compound	space group	case	functional	remark	result	measured
CrPt6P	P4/mmm	-	GGA-PBEsol	-	net spin moment 0.48 μ_B/atom	-
Ba2UMnS6 (barium uranium manganese sulfide)	Fm-3m	-	TASK	-	largest single-site spin moment (m_max) 4.198 Bohr magnetons	-
intermetallic W2Ru7Co	P3m1	-	HSEsol	-	DOS within ~0.2 eV of EF 0.596 states/eV per atom; degree of spin polarisation around EF -0.65 %; largest single-site spin moment (m_max) 1.988 Bohr magnetons	-
Cd2HgS2Te	I-4m2	-	PBEsol0	-	calculated energy gap 1.52 eV	-
Mn5Co	Amm2	-	r2SCAN meta-GGA	-	E_form 0.44 eV atom⁻¹	-
Ba2NiPtRu2Ge4	P-4m2	+1.5% biaxial strain in the (001) plane	optB88-vdW	-	DOS within ~0.2 eV of EF 0.417 states/eV per atom	-
HfGeO4 (hafnium germanate)	Cmmm	-	GGA-PBEsol	-	static relative permittivity 20.4	-
Hf2Cu2SnSiAs2	P-4m2	-	r2SCAN meta-GGA	-	calculated energy gap 0.00 eV	-
MnZrO3 (manganese zirconium oxide)	R3c	+0.75% biaxial strain in the (0001) plane	HSE06 hybrid DFT	-	calculated smallest valence-to-conduction band gap at the same k-point 4.536 eV; largest single-site spin moment (m_max) 4.535 Bohr magnetons	-
AuBe5-type UNi5	-	+3% biaxial strain in the (001) plane	LDA+SOC	-	strain energy per atom 18.77 meV/atom; ⟨σ∥⟩ (tension positive) 7.987 GPa	-
Na2VS2F	C2/m	+3.38% shear strain between [010] and [100]	GGA-PBEsol	-	net spin moment 0.00 μ_B/atom	-
ScNi3B2 (scandium nickel boride)	P6/mmm	-	r2SCAN meta-GGA	-	minimum optical phonon frequency ω_min at the Γ point (imaginary modes negative) 152.3 cm-1	-
intermetallic Pd8Sn3	C2/m	+3% uniaxial strain along [100]	r2SCAN meta-GGA	doubtful: the average over energy may be far from the value at the Fermi level itself, and can even change the other way	DOS within ~0.4 eV of EF 0.416 states/eV per atom	-
MgSiAsP	C2	I212121 order	GW (G0W0 from r²SCAN)	-	calculated energy gap 2.00 eV	-
C22H24S2	P-1	at 3 GPa	DFT-LDA	-	electron band mass 3.90 m_e	-
SeO2 (selenium dioxide)	P2_12_12_1	at 3 GPa	r²SCAN0	-	calculated smallest valence-to-conduction band gap at the same k-point 6.005 eV	-
intermetallic Mn2Ni3Zn	P-3m1	-	PET-OMat-S (machine-learned potential)	-	mean atomic volume 12.1 Å^3/atom	-
Sn3VSe3Te5	P3m1	-	r²SCAN+rVV10	-	mean atomic volume 27.7 Å^3/atom	-
Zr2TiNi2Si3 (zirconium titanium nickel silicide)	Cmc2_1	-	HSE06 hybrid DFT	-	E_form -0.93 eV atom⁻¹	-
CoPd4Ni2Cu	P4mm	-	DFT-LDA	-	net spin moment 0.56 μ_B/atom	-
delafossite PdCoO2	-	-1% uniaxial strain along [0001]	DFT-LDA	-	calculated energy gap 0.00 eV	unstrained PdCoO2 (delafossite, R-3m): band gap 0 eV (metallic, no gap)
intermetallic Pd3Co	P6_3/mmc	-	r2SCAN meta-GGA	-	DOS within ~0.2 eV of EF 1.068 states/eV per atom; degree of spin polarisation around EF -75.78 %; largest single-site spin moment (m_max) 2.314 Bohr magnetons	Pd3Co (phase not stated): ordered moment 1.92 μB (for Co, neutron diffraction)
intermetallic ScTi2In3	Cmmm	-	r2SCAN meta-GGA	-	E_form -0.32 eV atom⁻¹	-
Ni4BPb	P4/mmm	-	GGA-PBEsol	-	c33 250.6 GPa; c44 33.26 GPa; isotropic Poisson ratio (VRH) 0.364; polycrystalline P-wave velocity 4.752 km s⁻¹; polycrystalline transverse sound velocity 2.198 km s⁻¹; Debye temperature derived from elastic moduli 316.1 K	-
intermetallic Zr5Cu3	P4/mmm	-	PET-OMAD-S (machine-learned potential)	-	mean atomic volume 18.2 Å^3/atom	-
MgAgZn2Se4	C2	-	r2SCAN meta-GGA	-	mean atomic volume 24.5 Å^3/atom	-
intermetallic Zr4VMo5Ir2	Amm2	-	PBEsol+DMFT	-	largest persistent d-electron local moment in the paramagnet 0.218 Bohr magnetons; largest instantaneous d-shell magnetic moment 1.874 Bohr magnetons; m*/m_band 1.084	-
tetragonal BaTiO3	P4mm	+5.4% shear strain between [100] and [001]	MN15	-	calculated smallest valence-to-conduction band gap at the same k-point 5.633 eV; median of the optical transition energies 10.81 eV	unstrained BaTiO3 (tetragonal, P4mm): smallest direct gap 3.13 eV (single crystal, 298 K, from k^2 extrapolation, optical absorption edge)
Ru3OsTe4Se4	C2/m	-0.75% uniaxial strain along [100]	HSE12s	-	calculated smallest valence-to-conduction band gap at the same k-point 0.908 eV	-
LiFeI4 (lithium iron iodide)	P2/m	spins alternating (010) planes	rev-vdW-DF2	-	largest single-site spin moment (m_max) 3.361 Bohr magnetons; E − EFM (reference started ferromagnetic) -86.16 meV per Fe atom	-
Hf5PbSe8 (hafnium lead selenide)	C2/m	-1% biaxial strain in the (100) plane	r²SCAN+rVV10	-	cell length a 28.55 Å; cell length b 3.577 Å; unit-cell parameter c 6.289 Å; density ρ 8.988 g/cm^3; average distance from each atom to its closest neighbor 2.692 Å; shortest Se–X distance (X in the first shell) 2.616 Å	-
PtNO2F6	Cmmm	+0.8% uniaxial strain along [010]	rev-vdW-DF2	-	DOS within ~0.2 eV of EF 0.709 states/eV per atom; degree of spin polarisation around EF -71.43 %; largest single-site spin moment (m_max) 0.455 Bohr magnetons; strain energy per atom -0.022 meV/atom; uniaxial stress σ (positive in tension) 0.280 GPa	-